DFT results

crystal & space group & case & method & remark & result & measured \\
\hline
tetragonal Li$_2$SrGeSe$_4$ & #121 & at 1 GPa & HSE06 hybrid DFT & - & V/N 23.5 Å3/atom & - \\
trigonal ordered Al$_{0.5}$Ga$_{0.5}$N & #156 & -1.2% uniaxial strain along [11-20] & HSE06 hybrid DFT & - & electron band mass 0.26 m0 & - \\
L12-ordered CoPt$_3$ & - & - & r2SCAN+SOC & doubtful: the run may have ended in a false, metastable or unconverged electronic or spin state & magnetic moment per atom 0.80 μB/atom & saturation moment per atom = 0.61 μB \\
orthorhombic CaLaAgSSe$_2$ & #63 & - & GAM & - & theoretical electronic band gap 1.43 eV & - \\
tetragonal VAu$_5$As & #123 & - & DFT (PBEsol) & not the ground state & near-Fermi-level density of states (DOS, window half-width ≈ 0.2 eV) 0.855 states/eV per atom; spin polarisation of the electronic states near the Fermi level 45.08 %; largest local magnetic moment (spin contribution) 2.248 μB; spin-orbit-induced magnetic anisotropy energy (positive for an easy axis) 0.425 meV/atom; magnetocrystalline anisotropy energy density (positive for an easy axis) 3.802 MJ/m³; orbital magnetic moment μ$_L$ of the most magnetic species 0.067 μB & - \\
triclinic ordered Mo$_{0.25}$W$_{0.75}$Rh$_2$ & #2 & - & MACE-MPA-0 (machine-learned potential) & - & ΔE$_f$ -0.23 eV/atom & - \\
orthorhombic LaYNi$_2$Ge$_4$ & #38 & +1.5% biaxial strain in the (001) plane & DFT (PBEsol) & - & near-Fermi-level density of states (DOS, window half-width ≈ 0.2 eV) 0.448 states/eV per atom; ΔE vs. the undeformed cell 3.403 meV/atom; mean in-plane stress (negative in compression) 2.060 GPa & - \\
tetragonal MnFe$_2$Pt$_2$Ni$_5$ & #123 & -0.5% uniaxial strain along [100] & CHGNet 0.3.0 (machine-learned potential) & - & ΔE vs. the undeformed cell 0.079 meV/atom; axial stress under uniaxial loading (tensile positive) -0.435 GPa & - \\